DFT results

aluminum trihydride (AlH3) [R-3c] | DFT (r2SCAN) | ΔE_f: -0.07 eV per atom; vs lab value: formation enthalpy = -11.4 kJ/mol (powder, calorimetry)
NiSi3As [P3m1] | DFT (r2SCAN) | ΔE_f: -0.23 eV per atom
Sb2O3(OH) [P1] | DFT (r2SCAN) | ΔE_f: -1.30 eV per atom
Rh2GaGe2 [P-3m1] | DFT (r2SCAN) | ΔE_f: -0.44 eV per atom